Calculated properties

## La$_{3}$Ni$_{4}$Si$_{4}$ [Immm]
r2SCAN meta-GGA results
G-modulus: 42 GPa
modulus of elasticity in tension: 111 GPa

## VRh8 [I4/mmm]
r2SCAN meta-GGA results
G-modulus: 157 GPa
modulus of elasticity in tension: 396 GPa

## AgAl$_{3}$As$_{2}$Se$_{2}$ [P-4m2]
r2SCAN meta-GGA results
G-modulus: 27 GPa
modulus of elasticity in tension: 72 GPa

## MgMn$_{2}$SnO$_{6}$ [R3]
r2SCAN+U results
G-modulus: 78 GPa
modulus of elasticity in tension: 202 GPa

## PtTe$_{5}$ [P2/m]
r2SCAN meta-GGA results
G-modulus: 23 GPa
modulus of elasticity in tension: 56 GPa

## Na$_{6}$Ti$_{2}$O$_{7}$ [P2/c]
r2SCAN meta-GGA results
G-modulus: 26 GPa
modulus of elasticity in tension: 67 GPa

## TiTa5C6 [C2/m]
r2SCAN meta-GGA results
G-modulus: 230 GPa
modulus of elasticity in tension: 560 GPa
measured: TiTa5C6 (alloy, Fm-3m): Young's modulus 544 GPa

## Sc$_{2}$TeSe$_{2}$ [Immm]
r2SCAN+rVV10 results
G-modulus: 32 GPa
modulus of elasticity in tension: 79 GPa